{"compound": "Cd3TeO6", "space_group": "P21/c, no. 14", "method": "r²SCAN", "mean atomic volume [Å3/atom]": 13}
{"compound": "Cu2PNS2", "space_group": "Cmc21, no. 36", "method": "r²SCAN", "mean atomic volume [Å3/atom]": 14}
{"compound": "Sc3Al2N4", "space_group": "P-3m1, no. 164", "method": "r²SCAN", "mean atomic volume [Å3/atom]": 11}
{"compound": "LiCd2InSe4", "space_group": "Cm, no. 8", "method": "HSEsol", "mean atomic volume [Å3/atom]": 27}
{"compound": "FeCoNiP", "space_group": "I-4, no. 82", "method": "r²SCAN", "mean atomic volume [Å3/atom]": 11}
{"compound": "AlF3", "space_group": "Fd-3m, no. 227", "method": "GGA-PBE", "mean atomic volume [Å3/atom]": 14, "lab value": "AlF3 (R-3c): volume 10.90 Å³/atom (diffraction)"}
{"compound": "Ca2Y2BeN4", "space_group": "C2/m, no. 12", "method": "r²SCAN", "mean atomic volume [Å3/atom]": 15}
{"compound": "NaFeF4", "space_group": "I41md", "method": "r²SCAN+U", "mean atomic volume [Å3/atom]": 13, "lab value": "NaFeF4 (P21/c): volume 12.99 Å³/atom (diffraction)"}
{"compound": "La2CuO3F2", "space_group": "Cccm, no. 66", "method": "r²SCAN", "mean atomic volume [Å3/atom]": 13}
{"compound": "RbZrF5", "space_group": "P4/mmm", "method": "HSE", "mean atomic volume [Å3/atom]": 21}
{"compound": "Hg3AsSe4Br", "space_group": "P63mc, no. 186", "method": "r²SCAN+rVV10", "mean atomic volume [Å3/atom]": 27}
{"compound": "Au2S", "space_group": "Pn-3m, no. 224", "method": "HSE06+D3", "mean atomic volume [Å3/atom]": 24, "lab value": "volume 21.09 Å³/atom (diffraction)"}
{"compound": "Ca3TlN", "space_group": "Pm-3m, no. 221", "method": "r²SCAN", "mean atomic volume [Å3/atom]": 24}
{"compound": "SmInF6", "space_group": "Imma, no. 74", "method": "GGA-PBE", "mean atomic volume [Å3/atom]": 26}
{"compound": "MnBr", "space_group": "C2/m, no. 12", "method": "r²SCAN+U", "mean atomic volume [Å3/atom]": 27}
{"compound": "CoFe8Ga3O16", "space_group": "P1", "method": "r²SCAN+U", "mean atomic volume [Å3/atom]": 11}
{"compound": "FeAuI4", "space_group": "I-4", "method": "r²SCAN", "mean atomic volume [Å3/atom]": 39}
{"compound": "LiVH2", "space_group": "C2/m", "method": "r²SCAN", "mean atomic volume [Å3/atom]": 8}
{"compound": "MgGeP2", "space_group": "P-4m2, no. 115", "method": "HSE", "mean atomic volume [Å3/atom]": 22}
{"compound": "VMn2SiB4", "space_group": "Pmmm, no. 47", "method": "GGA-PBE", "mean atomic volume [Å3/atom]": 8}
{"compound": "SrBCF", "space_group": "Cmce, no. 64", "method": "r²SCAN", "mean atomic volume [Å3/atom]": 13}
{"compound": "TlBiO2", "space_group": "P21/m, no. 11", "method": "r²SCAN+rVV10", "mean atomic volume [Å3/atom]": 21}
{"compound": "Ta3Ru2Si3", "space_group": "Cmcm, no. 63", "method": "GGA-PBE", "mean atomic volume [Å3/atom]": 15}
{"compound": "Ca4N3", "space_group": "I-43d, no. 220", "method": "r²SCAN", "mean atomic volume [Å3/atom]": 15}